{"compound": "GaAl₂BN₄", "space_group": "#39", "method": "MACE-MPA-0 (machine-learned potential)", "V/N [Å³ per atom]": 10}
{"compound": "Cd₃Hg₃S₃TeSe₂", "space_group": "#157", "method": "PBEsol", "V/N [Å³ per atom]": 28}
{"compound": "Al₂PSb", "space_group": "#156", "method": "PET-OMat-S (machine-learned potential)", "V/N [Å³ per atom]": 25}
{"compound": "PtPdTe₄", "space_group": "#14", "method": "PBEsol", "V/N [Å³ per atom]": 24}
{"compound": "Au₂Cu", "space_group": "#164", "method": "EAM (force field)", "V/N [Å³ per atom]": 15}
{"compound": "ZnWO₄", "space_group": "#15", "method": "r2SCAN+rVV10", "V/N [Å³ per atom]": 12, "experiment": "ZnWO4 (P2/c): volume 11.07 Å³/atom (293 K, diffraction)"}
{"compound": "Cd2SiGeAs4", "space_group": "I-4", "method": "PET-MAD-S 1.6+D3(BJ) (machine-learned potential)", "V/N [Å³ per atom]": 24}
{"compound": "Si₅GeN₈", "space_group": "#82", "method": "PBEsol", "V/N [Å³ per atom]": 10}
{"compound": "Cs₂SnGeBr₃Cl₃", "space_group": "#47", "method": "PBE+D3", "V/N [Å³ per atom]": 35}
{"compound": "NiIrSi₂", "space_group": "#31", "method": "PBEsol", "V/N [Å³ per atom]": 13}
{"compound": "Si₂GeC", "space_group": "#115", "method": "LDA", "V/N [Å³ per atom]": 15}
{"compound": "Si3GeC4", "space_group": "P-43m", "method": "GFN1-xTB (tight binding)", "V/N [Å³ per atom]": 12}
{"compound": "SnGeSe₄", "space_group": "#12", "method": "PET-OMAD-S+D3(BJ) (machine-learned potential)", "V/N [Å³ per atom]": 22}
{"compound": "Sn2SSe", "space_group": "Pmc21", "method": "rev-vdW-DF2", "V/N [Å³ per atom]": 26}
{"compound": "anticotunnite Rb₂S", "method": "PBEsol", "V/N [Å³ per atom]": 34, "experiment": "Rb2S (Fm-3m): volume 37.31 Å³/atom (diffraction)"}
{"compound": "rock-salt AlAs", "space_group": "Fm-3m", "method": "PET-OMAD-S (machine-learned potential)", "V/N [Å³ per atom]": 18, "experiment": "AlAs (F-43m): volume 22.67 Å³/atom (diffraction)"}